Gd2O3 (Ia-3): calculated and measured properties

### Curie-Weiss temperature
| source | value | notes |
|---|---|---|
| r²SCAN | -29 K | calculated |
| measured | -17 K | - |
| measured | -18 K | - |

### Lattice constant a
| source | value | notes |
|---|---|---|
| PBE+D3 | 10.78 Å | calculated |
| GGA-PBEsol | 10.72 Å | calculated |
| BLYP | 10.97 Å | calculated |
| r2SCAN+D4 | 10.78 Å | calculated |
| r2SCANh | 10.79 Å | calculated |
| optB88-vdW | 10.83 Å | calculated |
| GGA-PBE | 10.85 Å | calculated |
| LDA | 10.62 Å | calculated |
| vdW-DF3-opt2 | 10.79 Å | calculated |
| HSE | 10.8 Å | calculated |
| HSEsol | 10.72 Å | calculated |
| PBE0 | 10.8 Å | calculated |
| HSE06+D3 | 10.71 Å | calculated |
| r²SCAN | 10.8 Å | calculated |
| measured | 10.813 Å | - |
| measured | 10.8 Å | powder XRD |

### Thermal expansion at 300 K
| source | value | notes |
|---|---|---|
| r²SCAN | 6.7 10⁻⁶/K | calculated |
| measured | 10 10⁻⁶/K | 303 to 1113 K |
| measured | 10.5 10⁻⁶/K | 293 to 1273 K |
| measured | 10.44 10⁻⁶/K | - |